Calculated properties

SrZn₃O₄ (space group Pmn2₁, no. 31); DFT (r2SCAN); calculated minimum direct band gap 1.78 eV
Sr₃YTiO₆ (space group R-3c, no. 167); hybrid DFT (HSE06); calculated minimum direct band gap 2.31 eV
Sr₂Mn₂P₂NH (space group Cmcm, no. 63); hybrid DFT (HSE06); calculated minimum direct band gap 1.77 eV
Sr₄Mn₃O₉ (space group P321, no. 150); r2SCAN+U; calculated minimum direct band gap 2.00 eV
NaCoTaO₄ (space group Pc, no. 7); r2SCAN+U; calculated minimum direct band gap 1.04 eV
Mg17In10O28(O2)4 (space group Cm); DFT (r2SCAN); calculated minimum direct band gap 1.62 eV
Mg₂BeO₃ (space group Cmc2₁, no. 36); DFT (r2SCAN); calculated minimum direct band gap 5.55 eV
ScPS₄ (space group C2/m, no. 12); hybrid DFT (HSE06); calculated minimum direct band gap 2.52 eV
WZn3As4 (space group P-43m); r2SCAN+rVV10; calculated minimum direct band gap 1.47 eV
Fe2VS4 (space group C2); hybrid DFT (HSE06); calculated minimum direct band gap 1.15 eV
NiFeHfO₅ (space group Pbam, no. 55); r2SCAN+U; calculated minimum direct band gap 1.85 eV
FeCrO₃ (space group C2/m, no. 12); r2SCAN+U; calculated minimum direct band gap 2.38 eV; vs experimental value: FeCrO3 (alloy, R-3c): band gap = 1.67 eV (diffuse reflectance at room temperature)
CsInSiO4 (space group C2221); r2SCANh; calculated minimum direct band gap 4.36 eV; theoretical density 4.37 g/cm^3
Mg₆Mo₂O₉ (space group P-31m, no. 162); r2SCAN+U; calculated minimum direct band gap 4.35 eV
SrCuZnF₇ (space group Imma, no. 74); DFT (r2SCAN); calculated minimum direct band gap 1.07 eV
ZrSe₂S (space group Pnma, no. 62); hybrid DFT (HSE06); calculated minimum direct band gap 1.49 eV
K₂TiAs₂ (space group Ibam, no. 72); hybrid DFT (HSE06); calculated minimum direct band gap 0.93 eV; calculated band-gap energy (incl. SOC) 0.93 eV
KNbAs2 (space group C2/c); DFT (r2SCAN); calculated minimum direct band gap 0.34 eV
ScSiF₇ (space group Imma, no. 74); r2SCAN+U+rVV10; calculated minimum direct band gap 6.20 eV
Fe₂TcO₅ (space group C2/c, no. 15); r2SCAN+U; calculated minimum direct band gap 1.39 eV
ScBO₃ (space group P2₁, no. 4); hybrid DFT (HSE06); calculated minimum direct band gap 6.08 eV
Ag₂Be₂SnS₅ (space group Pna2₁, no. 33); r2SCAN+rVV10; calculated minimum direct band gap 1.65 eV
BiZn2RhO5 (space group Pmc21); r2SCAN+rVV10; calculated minimum direct band gap 0.35 eV
YbSc₂S₄ (space group Pnma, no. 62); hybrid DFT (HSE06); calculated minimum direct band gap 0.89 eV; theoretical density 4.46 g/cm^3; energy relative to competing phases 6 meV atom⁻¹